Simulation summary

Na3As-type Li3P by r2SCAN → calculated minimum direct band gap 2.516 eV
Pb4CdSTe4 in R-3m, rhombohedral, P = 8 GPa by SG4 (remark: doubtful: the gap is so narrow that the bands may be crossed or inverted) → calculated minimum direct band gap 0.285 eV
wurtzite GaP in P63mc, +1% biaxial strain in the (11-20) plane by HSE06 → calculated minimum direct band gap 2.171 eV [lab value: GaP (P63mc): band gap 2.19 eV (nanostructure, film, 10 K, photoluminescence excitation)]
K2HfH6 in P-62m, hexagonal by HSE06 → calculated minimum direct band gap 5.261 eV
Sr2SeS2 in C2/m, monoclinic by M06-2X → calculated minimum direct band gap 4.473 eV
Cd4ZnS3Se2 in R3m, rhombohedral by LDA → calculated minimum direct band gap 0.470 eV
ZrSn2S4Se2 in P3m1, trigonal, uniaxial strain ε = -3% along [11-20] by DD-RSH-CAM → calculated minimum direct band gap 1.839 eV
Ca2MgSe3 in P-3m1, on the lattice of Ca2MgS3 by evGW0@PBEsol → calculated minimum direct band gap 4.531 eV
CsBrF6 in R-3m, rhombohedral, +1.5% (11-20) biaxial strain by HSE06 → calculated minimum direct band gap 5.340 eV
InAl4As2Sb3 in Cm, monoclinic, uniaxial [010] strain of +2%, laterally clamped by HSE06 → calculated minimum direct band gap 1.529 eV, strain-induced change in total energy 3.694 meV/atom, longitudinal stress in uniaxial tension (+) or compression (−) 2.114 GPa
NbRhSn in F-43m, cubic, uniaxial strain ε = +1.5% along [111] by GW (G0W0@HSE06) → calculated minimum direct band gap 1.466 eV
YVO4 in I41/amd, at 6 GPa by DD-r2SCANH → calculated minimum direct band gap 5.356 eV [lab value: YVO4 (I41/amd) at ambient pressure: band gap 3.78 eV (optical absorption)]